Simulation summary

K2MgH4 [I4/mmm]; r²SCAN; theoretical least direct gap: 4.38 eV
CuBeN [I4/mmm]; HSE06; theoretical least direct gap: 1.88 eV; density: 4.91 g/cm³; energy above competing phases: 294 meV/atom
Ra2AuBi [Fm-3m]; HSE06; theoretical least direct gap: 1.16 eV
YCu5S4 [C2/m], no spin; PBE; theoretical least direct gap: 1.01 eV
Na3SbO4 [P2/c]; HSE06; theoretical least direct gap: 4.20 eV; density: 4.33 g/cm³; energy above competing phases: -82 meV/atom
cobaltic fluoride (CoF3) [Pbam]; r²SCAN+U; theoretical least direct gap: 2.54 eV
Li2Sr2W3O12 [P1]; HSE06; theoretical least direct gap: 5.99 eV; density: 5.44 g/cm³; energy above competing phases: 41 meV/atom
titanium trisulphide (TiS3) [P2_1/m]; HSE06; theoretical least direct gap: 1.05 eV; density: 2.99 g/cm³; energy above competing phases: 1 meV/atom [observed: optical gap = 1.07 eV (at an unstated temperature, from the photocurrent's spectrum, on interconnected ribbons), density = 3.22 g/cm³ (pycnometry)]
ZnIr2Se4 [Fd-3m]; HSE06; theoretical least direct gap: 1.69 eV
CuCl3 [R-3]; r²SCAN+rVV10; theoretical least direct gap: 0.92 eV
Bi4Th3O11I2 [Cm]; HSE06; theoretical least direct gap: 2.63 eV
perovskite calcium metastannate; HSE06; theoretical least direct gap: 4.37 eV
KNa2Zn3P3 [P6_3/mmc]; HSE06; theoretical least direct gap: 1.83 eV
α-trilithium antimonide; PBE; theoretical least direct gap: 1.82 eV [observed: Li3Sb (Fm-3m): smallest direct gap = 3.1 eV (film, optical)]
NaMn4AsSe3 [P1]; r²SCAN+rVV10; theoretical least direct gap: 1.28 eV
(S8)3(AsI3) [R3m]; r²SCAN+D4; theoretical least direct gap: 2.55 eV